| compound | symmetry | system | functional | calculated band gap [eV] | experimental value |
|---|---|---|---|---|---|
| hexagonal Mn5Si3 | - | - | r²SCAN | 0.00 | band gap = 0 eV (metallic, no gap) |
| CaMg2N2 | P-3m1 | start: r²SCAN | GW (G₀W₀@r2SCAN) | 3.77 | band gap = 3.25 eV (powder, optical reflectance) |
| InAl3P4 | P21 | - | r2SCANh | 2.60 | - |
| SrCaMgP2 | Cmc21 | - | HSE | 2.11 | - |
| Li2MgSnSe4 | P2/m | - | HSE | 0.74 | Li2MgSnSe4 (orthorhombic): band gap = 2.62 eV |
| K2Na3Cd5O5F5 | P4mm | - | HSE | 1.43 | - |
| NaNbS2 | P6_3/mmc | - | HSE | 1.10 | - |
| WO2(TeO3) | C2 | - | an optimally tuned hybrid with spin-orbit coupling | 4.67 | - |
| Li2AuGe | F-43m | - | GGA-PBE | 0.00 | - |
| YZnGa | P6_3/mmc | - | r²SCAN | 0.00 | - |
| Cs2(OH)Cl | P2_1/m | - | HSE | 5.22 | - |
| UIrO6 | R-3 | - | r2SCAN+U | 0.00 | - |
| zinc-blende GaSb | F-43m | - | r²SCAN | 0.42 | band gap = 0.75 eV (zincblende, 300 K, direct) |
| K3As7 | P-1 | - | DD-RSH-CAM with spin-orbit coupling | 2.53 | - |
| LiMgAlH6 | P-31c | - | HSE | 4.50 | - |
| KMnHO | I2_12_12_1 | - | HSE | 3.47 | - |